Calculated properties

Co5Ni4V3 [C2/m, #12] by r2SCAN => largest site-resolved magnetic moment 1.44 μ_B, magnetization 0.28 T, magnitude of the spin polarisation of the Fermi-level density of states 61 %
PbCrO3 [Imma] by r2SCAN+rVV10 => largest site-resolved magnetic moment 1.93 μ_B, magnetization 0.41 T, magnitude of the spin polarisation of the Fermi-level density of states 98 %, lowest energy among non-FM spin configurations, referenced to FM 39 meV per magnetic atom; vs experiment: PbCrO3 (perovskite, Pm-3m): ordered moment 1.9 μB (for Cr, neutron diffraction)
cobalt metavanadate (CoV2O6) [C2, #5] by r2SCAN+U => largest site-resolved magnetic moment 2.48 μ_B, magnetization 0.00 T, lowest energy among non-FM spin configurations, referenced to FM -2.5 meV per magnetic atom; vs experiment: CoV2O6 (C2/m): ordered moment 4.77 μB (for Co, including a large orbital part, at 4 K, by neutron diffraction, on a powder); CoV2O6 (P-1): saturation moment per atom 0.3222 μB (powder, in a saturating field, 2 K, magnetisation isotherm)
Fe2Ni [P-3m1] by r2SCAN => largest site-resolved magnetic moment 2.87 μ_B, magnetization 2.17 T, magnitude of the spin polarisation of the Fermi-level density of states 72 %, lowest energy among non-FM spin configurations, referenced to FM 151 meV per magnetic atom
L12 Fe3Pt [Pm-3m, #221] by PBEsol => largest site-resolved magnetic moment 2.16 μ_B, magnetization 0.00 T, magnitude of the spin polarisation of the Fermi-level density of states 0.0 %, lowest energy among non-FM spin configurations, referenced to FM -8 meV per magnetic atom; vs experiment: ordered moment 2.7 μB (for Fe); Fe0.75Pt0.25 (alloy, Fm-3m): saturation moment per atom 2.2 μB (magnetization)
F6GePd [R-3, #148] by PBE => largest site-resolved magnetic moment 1.39 μ_B, magnetization 0.00 T, lowest energy among non-FM spin configurations, referenced to FM -7 meV per magnetic atom
Gd2OsH6 [Fm-3m] by r2SCAN => largest site-resolved magnetic moment 7.16 μ_B, magnetization 1.90 T, magnitude of the spin polarisation of the Fermi-level density of states 18 %, lowest energy among non-FM spin configurations, referenced to FM 25 meV per magnetic atom
Cl6ReRu [P-31m, #162] by r2SCAN => largest site-resolved magnetic moment 1.61 μ_B, magnetization 0.00 T